DFT results

Compound  Space group  Case  Functional  Remark  Volume [Å³ per atom]  experimental value
ordered Mg0.8Zn0.2S0.2Se0.8  R3m  -  r2SCAN  -  24.8  -
MgCdHgSe3  Cm  -  PBEsol  -  27.8  -
Mg5Co  P4/mmm  -  EAM (force field)  doubtful: it relaxed to a cell whose proportions differ from the given one's by over 8%  20.7  -
MgRh2O6  P-31m  -  HSE06  -  10.5  -
In3Al2GaSb6  P31m  -  HSE06  -  32.0  -
VReAs  P4/nmm  -  HSEsol  -  15.1  -
Mg2Rh3In  Cmmm  -0.75% uniaxial strain along [100]  HSE06  -  15.2  -
M-fergusonite lutetium orthoniobate  -  (001) plane strained biaxially by +1%  PBEsol0+SOC  -  11.7  -
CuYSe2  P3m1  -  r2SCAN  -  27.2  -
inverse perovskite Sc3InN  -  -2% uniaxial deformation along [111]  PET-MAD-S 1.6 (machine-learned potential)  -  17.4  unstrained Sc3InN (Pm-3m): volume = 17.60 Å³/atom (diffraction)
PbSn3Se4  Cmmm  -  PBEsol  -  26.7  -
Be4SO3  Amm2  (001) plane strained biaxially by -1%  r²SCAN+D3(BJ)  -  8.6  -
B1 strontium monoxide  -  -  WC  -  16.9  volume = 17.01 Å³/atom (diffraction)
GdSnO  C2/m  -  SevenNet-l3i5 (machine-learned potential)  -  21.8  -
ordered In0.8Al0.2As0.6Sb0.4  R3m  (0001) plane strained biaxially by -0.75%  HSE06  -  29.6  -
ordered Ga0.5Al0.5N  P-4m2  external pressure of 7.5 GPa  PET-MAD-S 1.6+D3(BJ) (machine-learned potential)  -  10.4  -
Ni2Te  Cmcm  (010) plane strained biaxially by +1%  LDA  -  16.5  -
HfRhNiSn  F-43m  -  r²SCAN-L  -  16.3  -
Sr2Li2SSeF2  P4mm  -  r2SCAN  -  18.3  -
Pt4NiAu  P4/mmm  -  MACE-MPA-0 (machine-learned potential)  -  15.3  -
ordered YRu2GeAs0.5P0.5  Amm2  -  r2SCAN  -  17.0  -
BaCu2Sn2  C2/m  -  PBEsol  -  23.2  -
Zr4C3O  Cmmm  -  PET-OMAD-S (machine-learned potential)  -  12.5  -
Mo2SSeTe2  P3m1  -  rVV10  -  23.0  -